compound & space group & system & theory & remark & result & experiment \\
\hline
Ga4VO8 & C2/m, No. 12 & - & r²SCAN & - & lattice constant a 12.23 angstrom; unit-cell parameter b 3.027 angstrom; cell parameter along the c axis 9.443 angstrom & - \\
PdCuSn & I4/mmm & (001) surface, 13.5 Å film & r2SCAN+SOC & doubtful & DOS near E_F (about ±0.2 eV) 0.538 states/eV per atom & - \\
WCrFe & Imma & - & GGA-PBEsol & - & DOS near E_F (about ±0.4 eV) 1.188 states/eV per atom & - \\
ordered PtS0.5SeTe0.5 & Pm, No. 6 & As dopant on a Te site (site 2 of 2), on 1 of 4 sublattice sites & HSE06+D3(BJ) & - & DOS near E_F (about ±0.4 eV) 0.128 states/eV per atom & - \\
RhSb3Se6S2 & C2/m, No. 12 & - & r2SCAN+D3(BJ) & - & DOS near E_F (about ±0.4 eV) 0.376 states/eV per atom; mixing energy relative to RhSb3S8 and RhSb3Se8 in the R-3m structure 3.102 meV/atom & - \\
PoSbI & C2/m, No. 12 & Si dopant on a Sb site, on 1 of 12 sublattice sites & PET-MAD-S 1.6 (machine-learned potential) & doubtful: it includes the strain energy of another functional's geometry & substitution energy 1.37 eV & - \\
PdNiAu2Sn6 & P2_1/c, No. 14 & - & MACE-MPA-0 (machine-learned potential) & - & B_0 56 GPa & - \\
ZnMnSiO5 & P-1, No. 2 & neutral Mn-on-Zn antisite, 32-atom cell, μ_i = μ_i(pure element) & r2SCAN+rVV10 & not the ground state & energy of formation -0.86 eV & - \\
WTi3O8 & Immm, No. 71 & (010) slab, film thickness 9.8 Å & HSE06 & - & DOS near E_F (about ±0.2 eV) 0.089 states/eV per atom; spin polarization near the Fermi level 78.27 %; largest atomic spin magnetic moment 0.569 Bohr magnetons & - \\
Sr4Cu3Ga & Pmm2 & - & r²SCAN & - & lattice constant a 4.441 angstrom; unit-cell parameter b 4.589 angstrom; cell parameter along the c axis 11.37 angstrom & - \\
ordered Sn0.6Ge0.4SSe & P1, No. 1 & P dopant on a S site (site 2 of 5), on 1 of 10 sublattice sites & rVV10 & doubtful & substitution energy 1.65 eV & - \\
SrTiSb2 & R-3m & (11-20) surface, 8.2 Å film & HSE06 & doubtful: this k-mesh is coarse for a metal & ionisation energy 3.86 eV & - \\
Mn2CoAl3 & P4/mmm, No. 123 & - & r²SCAN & - & DOS near E_F (about ±0.4 eV) 0.432 states/eV per atom; spin polarization near the Fermi level -30.34 %; largest atomic spin magnetic moment 2.888 Bohr magnetons & - \\
ScRh3Si7 & R-3c & Ga substituting for Si (9-fold site), 1 in 28 & r2SCAN+SOC & - & DOS near E_F (about ±0.4 eV) 0.096 states/eV per atom & - \\
HfPd3 & Pm-3m & Ti substituting for Hf, 1 in 8 & vdW-DF2 & doubtful: the average over energy may be far from the value at the Fermi level itself, and can even change the other way & DOS near E_F (about ±0.4 eV) 0.289 states/eV per atom & - \\
Ti2ZnSn & I4/mmm, No. 139 & - & MACE-MPA-0 (machine-learned potential) & - & second-order elastic constant C44 95.23 GPa; Poisson's ratio from the Hill-averaged bulk and shear moduli 0.279; v_L (polycrystal) 5.341 km s⁻¹; v_t (polycrystal) 2.955 km s⁻¹; θ_D from elastic constants 379.7 K & - \\
Ag2AlBO4 & I-4 & - & optPBE-vdW & - & conduction-band effective mass 0.40 m₀ & - \\
BaLaNO & Pca2_1, No. 29 & - & HSE06 & - & lattice constant a 7.345 angstrom; unit-cell parameter b 8.533 angstrom; cell parameter along the c axis 6.016 angstrom; density 5.394 g/cc; mean nearest-neighbour distance 2.445 angstrom; minimum nearest-neighbour distance 2.388 angstrom & - \\
Ti4Al & Imma, No. 74 & (100) slab, film thickness 8.8 Å & r²SCAN & - & DOS near E_F (about ±0.2 eV) 1.553 states/eV per atom & - \\
AuGa & - & (10-10) thin film, about 10 Å thick, with silicon in place of the outermost gallium & HSE06 & - & electron work function 4.74 eV & - \\
ordered NbAs0.5P0.5 & Cm, No. 8 & neutral Nb vacancy (site 4 of 4), 24-atom supercell & r²SCAN & - & mean radial displacement of the defect's first coordination shell (positive outward) -0.022 angstrom; maximum atomic displacement in the host lattice 0.107 angstrom & - \\
AgH2SO5 & P-1, No. 2 & neutral Ag vacancy (site 1 of 2), 36-atom supercell & r²SCAN & - & total spin magnetic moment of the cell 1 Bohr magnetons; largest atomic spin magnetic moment 0.463 Bohr magnetons & - \\
Pd3Al & I4/mcm, No. 140 & (101) slab, film thickness 6.7 Å & PET-OMat-S (machine-learned potential) & - & E_surf 1.34 J/m^2 & - \\
ThCoSb & F-43m, No. 216 & neutral Th vacancy, 48-atom supercell & GGA-PBEsol & - & total spin magnetic moment of the cell 4 Bohr magnetons; largest atomic spin magnetic moment 0.875 Bohr magnetons & - \\
Rb2AsOF5 & I4mm & - & PBEsol+D3(BJ) & doubtful & hole conductivity effective mass (directional harmonic mean) 4.648 m₀ & - \\
SnO2 & Fd-3m & (001) surface, 4.5 Å film & HSE06@PBE & - & ionisation energy 7.60 eV & SnO2 (rutile, P42/mnm): ionisation energy 8.5 eV \\
lead iron tantalate & I4/m, No. 87 & (100) slab, film thickness 5.6 Å & rMS-RPBEl & not the ground state & largest atomic spin magnetic moment 4.004 Bohr magnetons & - \\
Zr4AuAg & P4/mmm, No. 123 & (110) slab, film thickness 4.6 Å & r2SCAN+D3(BJ) & - & electron work function 4.00 eV & - \\
Ba4AgGe & C2/c, No. 15 & (001) slab, film thickness 12.3 Å & rev-vdW-DF2 & - & DOS near E_F (about ±0.2 eV) 1.063 states/eV per atom & - \\
Y8Ge3SbTe4 & R-3m, No. 166 & neutral interstitial N atom, 32-atom cell, μ_i = μ_i(pure element) & HSE06 & doubtful: it includes the strain energy of another functional's geometry & energy of formation -0.22 eV & - \\
strontium zirconate & C2/c, No. 15 & (001) slab, film thickness 5.5 Å & GGA-PBEsol & - & E_surf 0.88 J/m^2 & - \\
ordered Hf0.25Zr0.5Ti0.25N & P4mm, No. 99 & (110) slab, film thickness 9.0 Å & GGA-PBEsol & - & E_surf 1.59 J/m^2 & - \\